First-principles data

K2PuO4 (I4/mmm, tetragonal)
functional: HSE
calculated minimum direct band gap: 2.77 eV

Y3InO6 (Cmc21)
functional: HSE
calculated minimum direct band gap: 4.14 eV
calculated electronic band gap Eg with SOC included: 4.04 eV
measured: Y1.5In0.5O3 (alloy, Ia-3): band gap 4.7 eV (film, UV-vis transmission)

Al2S3 (Cc, monoclinic)
functional: HSE
calculated minimum direct band gap: 3.62 eV
calculated electronic band gap Eg with SOC included: 3.62 eV
measured: Al2S3 (P61): band gap 4.1 eV

C4H6FO6Tb (C2/m)
functional: HSE
remark: 4f levels left out
calculated minimum direct band gap: 6.70 eV

CoClF2 (P-1, triclinic)
functional: HSE
calculated minimum direct band gap: 3.30 eV

CaLa2NbO6 (R-3, rhombohedral)
functional: HSE
calculated minimum direct band gap: 2.09 eV

CsMoO3(IO3) (Pna21, orthorhombic)
functional: HSE
calculated minimum direct band gap: 3.79 eV
calculated electronic band gap Eg with SOC included: 3.79 eV
calculated minimum vertical band gap in the presence of SOC: 3.79 eV
measured: band gap 3.1 eV (approximate)

Sb(SO4)F3 (P212121, orthorhombic)
functional: r2SCAN+rVV10
calculated minimum direct band gap: 3.85 eV
calculated electronic band gap Eg with SOC included: 3.85 eV